Calculated properties

crystal	symmetry	system	experimental value	functional	remark	result
LiC12	-	two-dimensional crystal	-	optB88-vdW	-	work function 3.58 eV
gamma-MoC	-	at 12 gigapascals	-	PET-OMat-S (machine-learned potential)	without LO-TO splitting	highest zone-center phonon frequency 616 cm⁻¹
Cd2SeSO8	Amm2	-	-	GLLB-SC	-	mean electron effective mass 0.48 electron masses
InN	F-43m	+1.5% uniaxial strain along [110]	InN (F-43m): highest zone-centre phonon = 457 cm⁻¹ (film, Raman scattering)	GFN1-xTB (tight binding)	without LO-TO splitting	highest zone-center phonon frequency 423 cm⁻¹